According to HSE06, ordered ScIn0.5Ga0.5O3 (R3, rhombohedral) has a theoretical band gap of 4.74 eV.
According to HSE06@PBE, AlGaO3 (R3c, rhombohedral) has a theoretical band gap of 5.68 eV. Experimentally, AlGaO3 (alloy, R-3c) has a band gap of 6.45 eV (film, XPS energy-loss onset).
According to HSEsol, GeSi2O6 (C222, orthorhombic) has a theoretical band gap of 6.47 eV.
According to r2SCAN, Ti2IrNiSi2 (Pmn21) (+3% biaxial strain in the (100) plane) has a theoretical band gap of 0.00 eV.
According to PBE, lithium niobate (R3m, rhombohedral) has a theoretical band gap of 2.81 eV. Experimentally, LiNbO3 (trigonal, R3c) has a band gap of 4.0 eV.
At the BLYP level, ordered Sr0.5Ca0.5TiO3 (I-42m, tetragonal) shows a theoretical band gap of 2.23 eV.
At the r2SCAN level, BeZn3S4 (P3m1, trigonal) ((11-20)-plane biaxial strain: +1%) shows a theoretical band gap of 3.07 eV.
According to TPSS, Ti2SiN (R-3m) (+2.25% biaxial strain in the (11-20) plane, other dimensions held) has a theoretical band gap of 0.00 eV.
According to PBE0, tetragonal PTO ((100)-plane biaxial strain: +1.5%) has a theoretical band gap of 3.62 eV.
At the PBE level, TaNbN2 (P2/m) (at 3 GPa) shows a theoretical band gap of 0.00 eV.
At the GW (G0W0@PBE) level, tetragonal lithium metaborate ([001] axis strained uniaxially by -1%) shows a theoretical band gap of 9.96 eV. Experiment gives unstrained LiBO2 (P21/c) an optical gap of 7.56 eV (vacuum-UV transmission cutoff).
At the LDA level, La2MnCoSi2 (P-4m2, tetragonal) shows a theoretical band gap of 0.00 eV.